Calculated properties

Crystal; Symmetry; Case; Theory; Remark; Result; observed
Mn₃Nb₂O₈; No. 15; -; PBE+U; -; total magnetic moment per atom 0.00 μB per atom; -
Mg₃ZnO₄; No. 166; under uniaxial strain of +1% in the [0001] direction; rigid-ion Morse (force field); -; average volume per atom 9.5 Å³ per atom; -
boron nitride (BN); No. 42; -; r2SCAN+rVV10; -; "calculated density 2.328 g/cm^3; nearest-neighbor distance averaged over all atoms 1.444 Å; unit-cell edge length a 2.504 Å; b 6.532 Å; c-axis lattice parameter 4.329 Å; minimum distance from B to any other atom 1.444 Å"; BN (cubic, F-43m): density = 3.48 g/cm³ (theoretical full density)
Ba2ZrTiO6; P4/mmm; -; WC; -; average volume per atom 13.7 Å³ per atom; -
cubic potassium metaniobate; -; biaxially strained by -2.25% in the (110) plane, cell otherwise fixed; SevenNet-0+D3(BJ) (machine-learned potential); -; "E_strain 18.52 meV per atom; ⟨σ∥⟩ (tension positive) -10.65 GPa"; -
Rb2SnI6; Fm-3m; -; HSE06@PBE; -; calculated min. direct gap 0.825 eV; -
CdZn3Ni8O16; P-4m2; -; r²SCAN; -; total magnetic moment per atom 0.29 μB per atom; -
silver dithionate (AgSO₃); No. 11; -; PBEsol+U+D3; -; average electron effective mass 0.84 mₑ; -
Ba6GeSnO2; P4/mmm; on the lattice of Ba6PbSnO2; HSE; -; calculated bandgap 0.00 eV; -
Mo₆TlSe₈; No. 148; -; r²SCAN; -; D(E) averaged from about 0.4 eV below to about 0.4 eV above EF 0.451 states/eV per atom; -
CaLiNiP₂; No. 119; -; MACE-MPA-0 (machine-learned potential); -; E_form -0.85 eV/atom; -
RuNiPtAl₂; No. 107; -; GGA-PBEsol; -; calculated bandgap 0.00 eV; -
Ba₂TiSiO₆; No. 225; -; MACE-MPA-0+D3(BJ) (machine-learned potential); -; bulk modulus B0 195 GPa; -
KAl₂Ga; No. 216; -; GGA-PBEsol; doubtful; "Voigt-Reuss-Hill Poisson ratio ν_VRH 0.440; shear sound speed (polycrystalline) 1.239 km/s; Debye temperature ΘD from the average sound velocity 151.3 K"; -
trigonal Te; P3121; -; SevenNet-l3i5+D3(BJ) (machine-learned potential); without LO-TO splitting; highest phonon wavenumber at q = 0 (without LO–TO splitting) 104 cm-1; highest zone-centre phonon = 141 cm⁻¹ (Raman at room temperature)
HgZnSe2; R-3m; -; PET-MAD-S 1.6 (machine-learned potential); without LO-TO splitting; highest phonon wavenumber at q = 0 (without LO–TO splitting) 163 cm-1; -